Calculated properties

1. alpha-quartz GeO2 [P3221]: PW91 volume per atom 14.4 Å^3/atom; vs experiment: volume = 13.54 Å³/atom (298 K, diffraction)
2. Zr2CN [P4/mmm], +1.5% uniaxial strain along [001]: MACE-MPA-0 (machine-learned potential) (remark: without LO-TO splitting) highest-frequency Γ mode without LO–TO splitting 406 cm-1
3. LiGaGe [P63mc]: AM05 (remark: doubtful) density of states within about 0.2 eV of the Fermi energy 0.074 states/eV per atom
4. antifluorite Mg2Sn [Fm-3m]: PBE lattice parameter a 6.810 Å, D$_{calc}$ 3.519 g/cc, average nearest-neighbor distance 2.949 Å, smallest first-neighbour distance of magnesium 2.949 Å, maximum distance from Mg to its first-shell neighbors 2.949 Å; vs experiment: a = 6.76 Å (cF12), density = 3.6 g/cm³ (300 K)
5. ScInAl2N4 [P3m1]: MACE-MPA-0+D3(BJ) (machine-learned potential) (remark: without LO-TO splitting) highest-frequency Γ mode without LO–TO splitting 763 cm-1
6. ZnTeO4 [P2/c]: PBEsol average electron effective mass 0.19 m_e
7. C1 Ca1 N2 [R$\bar{3}$m, no. 166], +1.2% uniaxial strain along [11-20]: SCAN m$_h$* (harmonic average over directions) 0.864 m_e, energy relative to the unstrained structure 0.463 meV/atom, σ (uniaxial, tension positive) 0.960 GPa
8. ThCr2Si2-type BaPd2As2 [I4/mmm], started as I4/mmm: SevenNet-l3i5 (machine-learned potential) energy difference ΔE with respect to the P4/mmm phase 9.44 meV/atom
9. Bi1 C2 V1 [P6$_3$mc, no. 186], +1.2% biaxial strain in the (0001) plane: PBE+D3(BJ) (remark: without LO-TO splitting) highest-frequency Γ mode without LO–TO splitting 709 cm-1
10. Bi1 Pd1 [P6$_3$/mmc, no. 194]: PBEsol E$_{form}$ -0.26 eV per atom
11. ordered Ga$_{0.5}$Al$_{0.5}$N [Cm, no. 8], Cm order with 44% unlike pairs: SevenNet-l3i5 (machine-learned potential) volume per atom 11.2 Å^3/atom
12. Ba2 Mn3 O7 Y1 [Pmmm, no. 47]: PBE+U E$_{form}$ -2.67 eV per atom
13. As1 Bi1 Ge1 Hg1 [R3m, no. 160]: rSCAN density of states within about 0.2 eV of the Fermi energy 0.540 states/eV per atom, mean Fermi velocity ⟨v$_F$⟩ 3.555 10⁵ m/s
14. Fe2CoPd [P4/mmm], -2.4% uniaxial strain along [001]: PBEsol volume per atom 12.0 Å^3/atom
15. C5 Si3 Zr2 [R3m, no. 160]: r2SCAN theoretical E$_{gap}$ 0.53 eV
16. As1 Se3 Tl3 [R3m, no. 160]: r2SCAN volume per atom 30.1 Å^3/atom; vs experiment: volume = 28.50 Å³/atom (diffraction)
17. As1 Ce2 N2 [I4/mmm, no. 139], at 2 GPa: r2SCAN (remark: doubtful) density of states within about 0.2 eV of the Fermi energy 0.445 states/eV per atom
18. Co3 Cu3 Sn2 [R$\bar{3}$m, no. 166]: optB88-vdW (remark: doubtful: it includes the strain energy of another functional's geometry) E$_{form}$ 0.20 eV per atom
19. Cd1 Hg1 Se1 Te1 [Pmm2, no. 25], -2% biaxial strain in the (001) plane: PBE volume per atom 32.7 Å^3/atom
20. N2 O1 Ti2 [Cmc2$_1$, no. 36]: HSEsol theoretical minimum direct band gap 3.236 eV
21. zinc-blende GaP [F-43m], +2% uniaxial strain along [110], other dimensions held: PBE+D3 average electron effective mass 0.19 m_e; vs experiment: GaP (F-43m): electron mass = 0.25 m_e (n-type, cyclotron mass, B along [100], pulsed-field cyclotron resonance)
22. ordered PtSn$_{0.5}$Si$_{0.5}$ [Pmn2$_1$, no. 31], +1% biaxial strain in the (001) plane: r2SCAN density of states within about 0.2 eV of the Fermi energy 0.276 states/eV per atom, average in-plane normal stress (+ tensile, − compressive) 2.112 GPa
23. Ta2NbMoP4 [P3m1], +4.5% biaxial strain in the (0001) plane: r2SCAN volume per atom 16.4 Å^3/atom
24. B6P [R-3m], at 3 GPa: WC volume per atom 8.8 Å^3/atom